La2ZnPtO6 (C2/m) by r2SCAN → orientationally averaged effective hole mass (harmonic average) 1.785 m_0, total energy with respect to the P21/c structure 14.01 meV/atom
CuTiSc (P6̄2m) by PET-OMat-S (machine-learned potential) → elastic tensor component C44 53.22 GPa, isotropic Poisson ratio (VRH) 0.337, longitudinal acoustic velocity (polycrystalline average) 5.307 km/s, transverse wave speed c_T in a polycrystalline solid 2.633 km/s, θ_D^el 336.9 K
MgCdSe2 (P4/mmm) by v2-sregTM → DOS near E_F (about ±0.2 eV) 0.071 states/eV per atom
ordered Zr₀.₅Ti₀.₅Co (Fm3̄m), -2.4% isotropic strain within the (111) plane by MS2 → magnetic moment per atom 0.49 Bohr magnetons per atom
ordered Hf₃Zr₀.₅Ti₀.₅O (P4/mmm) by PBEsol → enthalpy of formation -1.09 eV atom⁻¹
4H-ZnS (P6₃mc) by MACE-MPA-0 (machine-learned potential) → cell volume per atom 20.2 Å^3/atom; vs measured: volume = 19.81 Å³/atom (4-layer polytype, diffraction)
CaScZn2Ge2 (P-3m1) by MACE-MPA-0 (machine-learned potential) → elastic tensor component C44 44.12 GPa, isotropic Poisson ratio (VRH) 0.231, longitudinal acoustic velocity (polycrystalline average) 4.813 km/s, transverse wave speed c_T in a polycrystalline solid 2.847 km/s, θ_D^el 346.7 K
PbSi₅Ge₆ (P3m1) by HSE06 → cell volume per atom 22.8 Å^3/atom
Zr5VC6 (C2/m) by SevenNet-0 (machine-learned potential) → enthalpy of formation -0.71 eV atom⁻¹
chalcopyrite ZnSnAs2 (I-42d), +1.6% uniaxial strain along [110] by HSE06 → mean lateral strain ε_lat -0.381 %
HfW2C2 (R-3m) by MS-PBEl (remark: doubtful: it includes the strain energy of another functional's geometry) → enthalpy of formation -0.35 eV atom⁻¹
AlSn₅Co₆ (Cmmm), +1.2% isotropic strain within the (010) plane by PBEsol → DOS near E_F (about ±0.4 eV) 0.670 states/eV per atom, spin polarization near the Fermi level -36.79 %, maximum local spin moment 0.688 Bohr magnetons, strain energy 1.584 meV/atom, mean in-plane stress (negative in compression) 1.617 GPa
Ba2SrHgO4 (P2/m) by r2SCAN → cell volume per atom 19.5 Å^3/atom
VNa₂S₂F (C2/m), [010]–[100] shear strain: +3.38% by HSE06 → magnetic moment per atom 0.00 Bohr magnetons per atom
InAuGeSe₄ (I4̄) by PET-OMat-S (machine-learned potential) (remark: without LO-TO splitting) → maximum zone-center phonon frequency (no LO-TO splitting) 255 1/cm
C₆Cl₂Sb₂S₄ (P2₁/c) by r2SCAN+D3(BJ) → mean first-shell distance ⟨R⟩ for the Sb site 2.125 angstrom
Zr2TiPtS8 (P2/m), +1.2% uniaxial strain along [010] by r2SCAN+D3(BJ) → strain energy 1.303 meV/atom, σ_uniaxial (tensile > 0) 1.743 GPa
TaCo2Al (Fm-3m), -0.5% biaxial strain in the (001) plane by EAM (force field) → cell volume per atom 13.7 Å^3/atom
Mg₂Ge (Pnma) by r2SCAN → cell volume per atom 19.8 Å^3/atom
BiAgTe₂ (R3̄m), R3̄m symmetry prior to optimization by r2SCAN → a 4.408 angstrom, c lattice constant 21.12 angstrom, density 8.017 g/cm³, mean NN distance 3.063 angstrom, shortest Bi–X distance (X any atom) 3.161 angstrom; vs measured: BiAgTe2 (phase not stated): density = 8.14 g/cm³ (X-ray density)
Ta5Ga6 (Cmmm) by BEEF-vdW → calculated band gap E_g 0.00 eV
GaNi₂RhSc₄ (R3̄m) by MACE-MPA-0 (machine-learned potential) → bulk modulus 102 GPa
GaNiFeTi (F4̄3m) by WC (remark: not the ground state) → cell volume per atom 12.1 Å^3/atom
TiMoW₂Te₈ (P3m1) by r2SCAN+rVV10 → density 8.051 g/cm³, mean NN distance 2.739 angstrom, a 3.592 angstrom, c lattice constant 28.29 angstrom, average nearest-neighbor distance at the 6-coordinate Ti site 2.753 angstrom